Calculated properties

compound & space group & system & method & remark & result & measured \\
\hline
HfWTi$_2$O$_8$ & Cmm2 & - & r²SCAN & - & N(E) within ~0.4 eV of E$_F$ 0.271 states/eV per atom; spin polarisation in the vicinity of the Fermi level 70.51 %; maximum site-projected spin moment 0.456 μB & - \\
ordered K$_{0.6}$Na$_{0.4}$Cl(100) & Immm & 4.2-Å-thick slab & PBEsol & - & theoretical lowest direct bandgap 4.797 eV & - \\
alpha-tungsten trioxide & P4/ncc & - & PBEsol & - & lattice parameter a 5.269 Å; c lattice constant 7.833 Å & a = 5.288, c = 7.863 Å (diffraction) \\
KLiTa2O6 & R3 & - & PBE & - & formation energy -2.65 eV/atom & - \\
alpha-tin monoxide & - & two-dimensional structure, 1 layer thick & PBE+D3 & - & E$_{vac}$ − E$_{CBM}$ 2.23 eV & SnO (P4/nmm): electron affinity = 3.8 eV (printed film about 4 nm thick, UPS) \\
Sr-122(101) & I4/mmm & 3.8-Å-thick slab & PBE & - & E$_{vac}$ − E$_{CBM}$ 4.28 eV & - \\
ordered Sn$_{0.4}$Si$_{0.6}$C & Cm & $\mathrm{Si_{Sn}}$[0] (site 1 of 2), 30 atoms per supercell, pure elements as reference & WC & doubtful: it includes the strain energy of another functional's geometry & defect formation enthalpy ΔH$_f$ -1.77 eV & - \\
PtS2 & P-3m1 & sheet, 2 layers & r²SCAN+rVV10 & - & theoretical bandgap 0.91 eV & PtS2 (P-3m1): optical gap = 1.6 eV (nanostructure, 1 layer) \\
Si$_3$CGe$_2$(100) & I-4m2 & 3.6-Å-thick slab & LDA & - & surface energy 0.99 J/m² & - \\
NaMgAs & P4/nmm & neutral Mg-on-Na antisite, under -2.4% of biaxial strain in the (001) plane, 24-atom cell & PBE & - & mean radial shift ⟨Δr⟩ of the defect's first neighbours (negative if inward) -0.024 Å; maximum change in position of a host atom 0.142 Å & - \\
HfNiSi2 & Pmn21 & (100) surface, 5.7 Å film & WC & doubtful: it includes the strain energy of another functional's geometry & surface energy 1.71 J/m² & - \\
lithium indium telluride(11-20) & P3m1 & 11.3-Å-thick slab & HSE06 & - & E$_{vac}$ − E$_{CBM}$ 4.19 eV & - \\